Measurements on bulk C (diamond, Fd-3m) find a smallest direct gap of 7.4 eV (298 K). At the HSE06@PBE level, a (1 1 0) slab of cubic diamond (carbon) (film thickness: 7.5 Å, termination: H) shows a calculated smallest valence-to-conduction band gap at the same k-point of 2.946 eV.
Experimentally, bulk LiF (Fm-3m) has a band gap of 14.2 eV. At the HSE06@PBE level, a (1 1 0)-oriented B1 lithium fluoride surface (slab thickness = 4.3 Å) shows a calculated smallest valence-to-conduction band gap at the same k-point of 7.671 eV.
As measured, TlInSe2 (I4/mcm) has a smallest direct gap of 1.36 eV (TlSe type, single crystal, forbidden direct transition, extrapolated to zero pressure, optical absorption). At the HSE06@PBE level, tetragonal TlInSe2 in I4/mcm shows a calculated smallest valence-to-conduction band gap at the same k-point of 0.912 eV.
In the lab, bulk AlN (2H, P63mc) shows a band gap of 6.05 eV (direct). According to r2SCAN+D3(BJ), the (10-10) surface of wurtzite AlN in P63mc (10.8 Å film) has a calculated smallest valence-to-conduction band gap at the same k-point of 3.231 eV.
In the lab, bulk KO3Cl (P21/m) shows a band gap of 8.0 eV (reflection and photoemission yield spectra). At the r2SCAN level, the (010) surface of monoclinic KO3Cl in P21/m (8.4 Å film) shows a calculated smallest valence-to-conduction band gap at the same k-point of 5.648 eV.
Experimentally, bulk GeO2 (rutile, P42/mnm) has a band gap of 4.68 eV. According to revPBE, a (0 0 1)-oriented cristobalite-type germania surface in P41212 (slab thickness = 5.5 Å) has a calculated smallest valence-to-conduction band gap at the same k-point of 2.377 eV.
In the lab, bulk ZnS (2H, P63mc) shows a band gap of 3.91 eV (2 K, gap at Gamma). At the HSE06@PBE level, a (10-10)-oriented hexagonal zinc sulphide surface (slab thickness = 16.4 Å) shows a calculated smallest valence-to-conduction band gap at the same k-point of 3.470 eV.
At the PBE level, the (11-20) surface of Hg2SSe in P3m1 (6.4 Å film) shows a calculated smallest valence-to-conduction band gap at the same k-point of 1.250 eV.
At the PBEsol level, a (11-20)-oriented Ga2AlAs2Sb surface in P3m1 (slab thickness = 8.4 Å) shows a calculated smallest valence-to-conduction band gap at the same k-point of 1.049 eV.
According to PBEsol+D3(BJ), a two-dimensional crystal of Sb2GaP2As in Cm (1 ML) has a calculated smallest valence-to-conduction band gap at the same k-point of 0.767 eV.
At the optB88-vdW level, a sheet of Sb2Se2Te in R3m (1 layer) shows a calculated smallest valence-to-conduction band gap at the same k-point of 1.063 eV.
At the HSE06 level, HgCd2S2Se in P3m1 shows a calculated smallest valence-to-conduction band gap at the same k-point of 0.972 eV.
At the HSE06@PBE level, the (11-20) surface of ZnGaPS in R3m (7.6 Å film) shows a calculated smallest valence-to-conduction band gap at the same k-point of 3.208 eV.
At the PBE+D3(BJ) level, a two-dimensional crystal of AuAsP2Se7 in C2 (1 ML) shows a calculated smallest valence-to-conduction band gap at the same k-point of 0.793 eV.
At the LDA (VWN) level, a two-dimensional crystal of SnBiSbSe4 in R3m (2-layer slab) shows a calculated smallest valence-to-conduction band gap at the same k-point of 0.316 eV.
At the HSEsol level, In3Ga2P3As2 in R3m shows a calculated smallest valence-to-conduction band gap at the same k-point of 0.821 eV.